LDA gives NaTaO<sub>3</sub> crystallized in a perovskite lattice ((111) epilayer with -2% biaxial strain, sp. gr. P21/c, pseudocubic a ≤ b ≤ c) (remark: not checked against measurements) a unit-cell dimension a of 3.806 Å, a lattice constant b of 3.823 Å, a unit cell parameter c of 3.823 Å, a unit-cell volume per formula unit (V/Z) of 55.57 Å³, an average bond angle at the anions bridging octahedra of 152.7 degrees and a maximum absolute deviation of the lattice angles α, β, γ from 90° of 1.6 degrees.
GGA-PBEsol gives TiSi<sub>2</sub> (P6<sub>2</sub>22) (C40 type) a unit cell dimension a of 4.687 Å and a unit-cell parameter c of 6.544 Å. As measured, TiSi2 (P6422) has a = 4.71, c = 6.53 Å (film, convergent-beam electron diffraction with pattern matching).
r²SCAN+rVV10 gives planar-constrained layered-hexagonal GaN:P (P on 4.17% of anion sites) (fully relaxed Ga<sub>48</sub>P<sub>2</sub>N<sub>46</sub> supercell) (remark: not checked against measurements) an a-axis length of 3.320 Å and a c lattice parameter of 4.820 Å.
GGA-PBEsol gives rock-salt ZnS doped with 25 at.% Mg (cation basis) (0 GPa, Zn<sub>36</sub>Mg<sub>12</sub>S<sub>48</sub> quasirandom supercell, single configuration) (remark: not checked against measurements) an a-axis length of 5.124 Å.
r²SCAN predicts that AlN, layered hexagonal, buckling suppressed by constraint, cation-site dopants Ca (8.33%) and Zr (8.33%) (on a wurtzite-phase (0001) template at -3% epitaxial strain, single quasirandom Al<sub>40</sub>Ca<sub>4</sub>Zr<sub>4</sub>N<sub>48</sub> supercell) (remark: not checked against measurements) has an a-axis length of 3.114 Å and a c lattice parameter of 5.125 Å.
GGA-PBEsol predicts that layered hexagonal (held flat) ZnO with Be on 8.33% of the cation sites (clamped to the wurtzite phase's (0001) plane at 0% biaxial strain, one quasi-random Zn44Be4O48 cell) (remark: not checked against measurements) has an a-axis length of 3.182 Å and a c lattice parameter of 4.992 Å.
HSE predicts that wurtzite ZnO doped with Y (12.5% of cation sites), charge-compensated by cation vacancies (6.25% of cation sites) (0 GPa, Zn<sub>39</sub>Y<sub>6</sub>O<sub>48</sub> quasirandom supercell, single configuration) (remark: not checked against measurements) has an a-axis length of 3.280 Å and a c lattice parameter of 5.255 Å.
r²SCAN+rVV10 gives Zn-Sn co-doped wurtzite GaN with 25% Zn and 25% Sn on the cation sites (0 GPa, Ga<sub>24</sub>Zn<sub>12</sub>Sn<sub>12</sub>N<sub>48</sub> quasirandom supercell, single configuration) (remark: not checked against measurements) an a-axis length of 3.275 Å and a c lattice parameter of 5.318 Å.
LDA gives rock salt ZnO with Na on 8.33% of the cation sites and Y on 8.33% of the cation sites (stress-free, one quasi-random Zn40Na4Y4O48 cell) (remark: not checked against measurements) an a-axis length of 4.289 Å.
r²SCAN gives sphalerite-structure AlN:(In,Y) with 4.17 at.% In and 4.17 at.% Y relative to all cations (0 GPa, Al<sub>44</sub>In<sub>2</sub>Y<sub>2</sub>N<sub>48</sub> quasirandom supercell, single configuration) (remark: not checked against measurements) an a-axis length of 4.432 Å.
LDA gives sphalerite-structure GaN:(Be,Sn) with 12.5 at.% Be and 12.5 at.% Sn relative to all cations (0 GPa, Ga<sub>36</sub>Be<sub>6</sub>Sn<sub>6</sub>N<sub>48</sub> quasirandom supercell, single configuration) (remark: not checked against measurements) an a-axis length of 4.450 Å.
GGA-PBEsol gives w-ZnO with 8.33% S on the anion sublattice (fully relaxed Zn<sub>48</sub>O<sub>44</sub>S<sub>4</sub> supercell) (remark: not checked against measurements) an a-axis length of 3.272 Å and a c lattice parameter of 5.291 Å.
r²SCAN+rVV10 predicts that Ruddlesden-Popper Sr<sub>5</sub>Ti<sub>4</sub>O<sub>13</sub> with 2 Sr replaced by Ba per 2 formula units (lowest arrangement found, stress-free, space group Cm, the ideal Ruddlesden-Popper cell's axes a ≤ b) (remark: not checked against measurements) has a unit-cell dimension a of 3.918 Å, a lattice constant b of 3.918 Å, a unit cell parameter c of 36.040 Å, a unit-cell volume per formula unit (V/Z) of 276.56 Å³ and an average bond angle at the anions bridging octahedra of 177.8 degrees.
r²SCAN+rVV10 gives polar orthorhombic (Pca21) Hf0.5Zr0.5O2 with Li on 6.25% of the cation sites and compensating vacancies on 4.69% of the O sites (stress-free, one quasi-random Hf15Zr15Li2O61 cell) (remark: not checked against measurements; the polar phase is strongly distorted) an a-axis length of 5.202 Å, a b of 5.051 Å and a c lattice parameter of 5.092 Å.
LDA gives rocksalt Al<sub>0.75</sub>Sc<sub>0.25</sub>N co-doped with 4.17% Hf on the cation sublattice and 4.17% C on the anion sublattice (0 GPa, Al<sub>34</sub>Sc<sub>12</sub>Hf<sub>2</sub>C<sub>2</sub>N<sub>46</sub> quasirandom supercell, single configuration) (remark: not checked against measurements) an a-axis length of 4.172 Å.
r²SCAN+rVV10 predicts that polar orthorhombic (Pca21) HfO<sub>2</sub> with Mg on 3.12% of the cation sites and Ta on 6.25% of the cation sites (0 GPa, Hf<sub>29</sub>Ta<sub>2</sub>MgO<sub>64</sub> quasirandom supercell, single configuration) (remark: not checked against measurements) has an a-axis length of 5.224 Å, a b of 5.004 Å and a c lattice parameter of 5.035 Å.
LDA gives layered hexagonal (held flat) AlN with Li on 8.33% of the cation sites and Ta on 8.33% of the cation sites (stress-free, one quasi-random Al40Li4Ta4N48 cell) (remark: not checked against measurements) an a-axis length of 3.309 Å and a c lattice parameter of 4.174 Å.
LDA gives GaN, layered hexagonal, buckling suppressed by constraint, cation-site dopants Ca (8.33%) and Hf (8.33%) (on a wurtzite-phase (0001) template at -2% epitaxial strain, single quasirandom Ga<sub>40</sub>Ca<sub>4</sub>Hf<sub>4</sub>N<sub>48</sub> supercell) (remark: not checked against measurements) an a-axis length of 3.171 Å and a c lattice parameter of 5.273 Å.
LDA gives a superlattice of alternating rutile TiO<sub>2</sub> and ZrO<sub>2</sub> layers in the (101) orientation (repeated bilayer of 1 and 3 cation planes, free of stress, Pc, expressed in the ideal rutile basis) (remark: not checked against measurements) a unit-cell dimension a of 4.742 Å, a lattice constant b of 4.764 Å, a unit cell parameter c of 3.155 Å, a unit-cell volume per formula unit (V/Z) of 35.63 Å³ and a maximum absolute deviation of the lattice angles α, β, γ from 90° of 0.2 degrees.
LDA predicts that AlN, layered hexagonal, buckling suppressed by constraint, cation-site dopants Zn (8.33%) and Hf (8.33%) (on a wurtzite-phase (0001) template at +1% epitaxial strain, single quasirandom Al<sub>40</sub>Zn<sub>4</sub>Hf<sub>4</sub>N<sub>48</sub> supercell) (remark: not checked against measurements) has an a-axis length of 3.175 Å and a c lattice parameter of 4.420 Å.
LDA predicts that calcium and tin co-doped AlN, rocksalt phase, at 16.7% and 16.7% of the cation sites, respectively (0 GPa, Al<sub>32</sub>Ca<sub>8</sub>Sn<sub>8</sub>N<sub>48</sub> quasirandom supercell, single configuration) (remark: not checked against measurements) has an a-axis length of 4.271 Å.
r²SCAN predicts that ZnO:Cd (8.33 cat%), layered hexagonal structure with the layers fixed flat (on a wurtzite-phase (0001) template at -3% epitaxial strain, single quasirandom Zn<sub>44</sub>Cd<sub>4</sub>O<sub>48</sub> supercell) (remark: not checked against measurements) has an a-axis length of 3.169 Å and a c lattice parameter of 5.723 Å.
GGA-PBEsol predicts that SrZrO<sub>3</sub> perovskite with combined Bi_Sr and K_Sr substitution (1 and 1 per 8 f.u.) (lowest-energy configuration found, zero stress, space group P1, pseudocubic axes with a ≤ b ≤ c) (remark: not checked against measurements; functionals give different space groups) has a unit-cell dimension a of 4.086 Å, a lattice constant b of 4.089 Å, a unit cell parameter c of 4.098 Å, a unit-cell volume per formula unit (V/Z) of 68.48 Å³, an average bond angle at the anions bridging octahedra of 155.1 degrees and a maximum absolute deviation of the lattice angles α, β, γ from 90° of 0.7 degrees.
LDA gives layered hexagonal (held flat) AlN with Mg on 8.33% of the cation sites and Ti on 8.33% of the cation sites (clamped to the wurtzite phase's (0001) plane at +3% biaxial strain, one quasi-random Al40Mg4Ti4N48 cell) (remark: not checked against measurements) an a-axis length of 3.225 Å and a c lattice parameter of 4.226 Å.
r²SCAN+rVV10 gives layered hexagonal (held flat) AlN with Ga on 16.7% of the cation sites and Lu on 16.7% of the cation sites (stress-free, one quasi-random Al32Ga8Lu8N48 cell) (remark: not checked against measurements) an a-axis length of 3.393 Å and a c lattice parameter of 4.367 Å.
GGA-PBEsol predicts that Ti-doped polar orthorhombic Hf<sub>0.5</sub>Zr<sub>0.5</sub>O<sub>2</sub> (Pca2₁) with Ti on 12.5% of cation sites ((111) film, +2% biaxial strain, one Hf<sub>14</sub>Zr<sub>14</sub>Ti<sub>4</sub>O<sub>64</sub> SQS) (remark: not checked against measurements) has an a-axis length of 5.301 Å, a b of 5.022 Å and a c lattice parameter of 5.060 Å.
RPBE predicts that TiAl<sub>3</sub> (I4/mmm) (D0_22 structure) has a unit cell dimension a of 3.872 Å and a unit-cell parameter c of 8.676 Å.
GGA-PBEsol gives rutile-type TiO<sub>2</sub> with 2 substitutional Al on the Ti sublattice and 1 vacancy on the O sublattice per 8-formula-unit cell (lowest-energy configuration found, (110) film epitaxially strained to SnO<sub>2</sub>, space group P1, axes of the ideal rutile cell with a ≤ b) (remark: not checked against measurements; the film keeps a shear from its dopants' order) a unit-cell dimension a of 4.486 Å, a lattice constant b of 4.590 Å and a unit cell parameter c of 3.212 Å.
GGA-PBEsol gives perovskite CaTiO<sub>3</sub> with 2 K on the Ca site and 2 Ta on the Ti site in 8 formula units (one SQS supercell, zero stress, Cc symmetry, a<sub>pc</sub> ≤ b<sub>pc</sub> ≤ c<sub>pc</sub>) (remark: not checked against measurements) a unit-cell dimension a of 3.854 Å, a lattice constant b of 3.854 Å, a unit cell parameter c of 3.885 Å and a unit-cell volume per formula unit (V/Z) of 57.71 Å³.
GGA-PBEsol predicts that h-BN-like ZnO with 12.5% La and 6.25% compensating vacancies on the cation sublattice, constrained to be planar (0 GPa, Zn<sub>39</sub>La<sub>6</sub>O<sub>48</sub> quasirandom supercell, single configuration) (remark: not checked against measurements) has an a-axis length of 3.449 Å and a c lattice parameter of 4.664 Å.
LDA gives perovskite SrZrO<sub>3</sub> with 1 Mg_Zr and 2 Ta_Zr substitutions in 8 formula units (lowest-energy config. found, stress = 0, SG P-1, pseudocubic a ≤ b ≤ c) (remark: not checked against measurements) a unit-cell dimension a of 4.012 Å, a lattice constant b of 4.015 Å, a unit cell parameter c of 4.024 Å, a unit-cell volume per formula unit (V/Z) of 64.82 Å³, an average bond angle at the anions bridging octahedra of 156.8 degrees and a maximum absolute deviation of the lattice angles α, β, γ from 90° of 0.3 degrees.
r²SCAN predicts that GaN, layered hexagonal, buckling suppressed by constraint, cation-site dopants Li (8.33%) and Hf (16.7%) (0 GPa, Ga<sub>36</sub>Hf<sub>8</sub>Li<sub>4</sub>N<sub>48</sub> quasirandom supercell, single configuration) (remark: not checked against measurements) has an a-axis length of 3.399 Å and a c lattice parameter of 4.637 Å.